tetragonal Ru₃Ti₅ (space group P4/mmm) | DFT (PBEsol) | elastic stiffness c33: 311.9 GPa | elastic stiffness c44: 88.05 GPa | Hill-averaged Poisson ratio: 0.283 | aggregate compressional wave velocity VP: 6.453 km s⁻¹ | aggregate shear-wave velocity VS: 3.547 km s⁻¹ | Debye temperature (elastic): 481.7 K
trigonal AlAuLu (space group P31m) | r2SCAN meta-GGA | D(E) averaged from about 0.4 eV below to about 0.4 eV above EF: 0.453 states/eV per atom
monoclinic Hg₂S₃SeZn₂ (space group Cm), Br substitutional on Se (Br_Se), 1 out of 4 | DFT (PBEsol) | substitutional energy: 0.52 eV
orthorhombic CdTe₃Zn₂ (space group Cmc2₁) | DFT (PBEsol) (remark: without LO-TO splitting) | highest phonon wavenumber at q = 0 (without LO–TO splitting): 183 1/cm
cubic GaMgNbOs (space group F4̄3m) | PBEsol+DMFT | calculated VBM–CBM gap: 0.41 eV
orthorhombic RhSiTi (space group Pnma), (100) facet, 9.3 Å slab | rev-vdW-DF2 | D(E) averaged from about 0.2 eV below to about 0.2 eV above EF: 0.694 states/eV per atom
rhombohedral Al₄PtRu (space group R3̄m), neutral antisite Ru on the Al sublattice (Ru_Al) (10-fold site), 24-atom supercell, referenced to the pure elements | r2SCAN meta-GGA | ΔEf: 1.70 eV
tetragonal Ag₂GeTe₄Zn (space group I4̄2m) | r2SCAN+SOC | D(E) averaged from about 0.4 eV below to about 0.4 eV above EF: 0.137 states/eV per atom
rhombohedral AuBi₄Pd₂ (space group R3̄m), (101̄1) facet, 11.8 Å slab | r2SCAN meta-GGA | calculated VBM–CBM gap: 0.00 eV
hexagonal CdS₂SeZn₂ (space group P6₃mc), neutral Se vacancy (V_Se), 48-atom supercell, referenced to the pure elements | HSE06 hybrid DFT | ΔEf: 3.63 eV
tetragonal TaTi (space group P4/nmm), (100) facet, 11.4 Å slab | HSE06 hybrid DFT | D(E) averaged from about 0.2 eV below to about 0.2 eV above EF: 1.119 states/eV per atom
hexagonal Fe₂W (space group P6₃/mmc), Hf substitutional on W (Hf_W), 25% Hf doping | DFT (PBEsol) (remark: doubtful: the average over energy may be far from the value at the Fermi level itself, and can even change the other way) | D(E) averaged from about 0.4 eV below to about 0.4 eV above EF: 1.246 states/eV per atom | DOS spin polarization near EF: 3.42 %
zinc-blende GaN (space group F4̄3m) | r2SCAN meta-GGA | cell parameter a: 4.507 Å | ρ: 6.074 g/cm3 | average nearest-neighbor distance: 1.952 Å | avg. distance from Ga to its 4 NNs: 1.952 Å [expt.: a = 4.52 Å (β), density = 6.095 g/cm³ (zincblende)]
tetragonal GeHfO₄ (space group I4₁/amd) | HSE06 hybrid DFT | mean atomic volume: 11.5 Å^3/atom [expt.: GeHfO4 (I41/a): volume = 10.34 Å³/atom (diffraction)]
Al₃PdSr, (100) slab, ≈13 Å thick, Al → Sn substitution at the outermost Al sites | WC | D(E) averaged from about 0.2 eV below to about 0.2 eV above EF: 0.503 states/eV per atom
Cu2GeS3 (space group Fdd2), (010) surface, 11.2 Å film | DFT (PBEsol) | surface energy σ: 0.48 J/m²
ZnSnAsSb (space group Cc), Ga substituting for Zn, 1 in 8 | DFT-LDA (remark: doubtful: it includes the strain energy of another functional's geometry) | substitutional energy: 0.28 eV
orthorhombic Ni₂P₃Ti₄ (space group Amm2), Zr substitutional on Ti (Zr_Ti) (site 1 of 3), 1 out of 16 | HISS | D(E) averaged from about 0.4 eV below to about 0.4 eV above EF: 0.337 states/eV per atom
rhombohedral Ir₃Y₂Zn (space group R3̄m), neutral O interstitial (Oᵢ), 24 atoms/cell | PBEsol+U | D(E) averaged from about 0.4 eV below to about 0.4 eV above EF: 0.667 states/eV per atom
orthorhombic Al₈Co₃RuTa₂Ti₂ (space group Fmm2) | r2SCAN meta-GGA | ρ: 6.695 g/cm3 | average nearest-neighbor distance: 2.584 Å | cell parameter a: 7.745 Å | cell length b: 7.781 Å | unit-cell edge length c: 15.66 Å | avg. distance from Co to its 12 NNs: 2.614 Å
orthorhombic Br₄FeTl (space group Pnna) | r2SCAN meta-GGA (remark: not the ground state) | formation energy: -0.97 eV atom⁻¹
Cr3Si-type Mo₃Pt | r2SCAN+SOC | D(E) averaged from about 0.4 eV below to about 0.4 eV above EF: 0.971 states/eV per atom
TlMnAsI6 (space group P312) | r2SCAN meta-GGA | hole effective mass mh* harmonically averaged over directions: 0.698 m_e | highest spin moment of any atom: 4.418 Bohr magnetons
MnSe (space group I-4m2), Cu substituting for Mn, 1 in 16 | r2SCAN+rVV10 | substitutional energy: 1.94 eV
Co2GaGe (space group Fm-3m), neutral Ga vacancy, 32-atom cell | r2SCAN meta-GGA | D(E) averaged from about 0.4 eV below to about 0.4 eV above EF: 0.425 states/eV per atom | DOS spin polarization near EF: 17.41 % | cell spin magnetic moment: 10.18 Bohr magnetons | highest spin moment of any atom: 0.757 Bohr magnetons
rhombohedral GeSc₂Se (space group R3̄m) | DFT (PBEsol) | cell parameter a: 3.816 Å | unit-cell edge length c: 19.08 Å | ρ: 4.999 g/cm3 | average nearest-neighbor distance: 2.700 Å | separation of the closest pair of atoms: 2.683 Å
monoclinic PdPtZn₄ (space group C2/m), (100) facet, 12.2 Å slab | HISS | D(E) averaged from about 0.2 eV below to about 0.2 eV above EF: 0.203 states/eV per atom
trigonal Cl₆MgRbRh (space group P312), (112̄0) facet, 9.4 Å slab | r2SCAN meta-GGA | surface energy σ: 0.38 J/m²
rhombohedral Cd₄Hg₃S₆Se (space group R3m), neutral Cd vacancy (V_Cd) (site 2 of 4), 42 atoms/cell | HSE06 hybrid DFT (remark: doubtful: the moment doesn't fit the electron count, so bands are partly filled on this k-mesh) | calculated largest eigenvalue gap in the neighborhood of the Fermi level: 0.728 eV | calculated highest occupied to lowest unoccupied eigenvalue gap: 0.000 eV | cell spin magnetic moment: 1 Bohr magnetons | highest spin moment of any atom: 0.122 Bohr magnetons
HfTiMoPd (space group P4mm) | HSE06 hybrid DFT | D(E) averaged from about 0.2 eV below to about 0.2 eV above EF: 0.471 states/eV per atom | mean magnitude of the group velocity on the Fermi surface: 5.382 10⁵ m/s
GeLaRh, (112̄0) slab, ≈8-Å-thick layer with the outermost Ge substituted by Si, indices in the ordered crystal's lattice basis | DFT (PBEsol) | average nearest-neighbor distance: 2.536 Å | height difference Δz between the highest and lowest atoms: 6.572 Å | distance from a substituted site to the nearest host atom in the film: 2.303 Å
orthorhombic NiPS (space group Pca2₁), (010) facet, 11.0 Å slab | DFT (PBEsol) | surface energy σ: 0.40 J/m²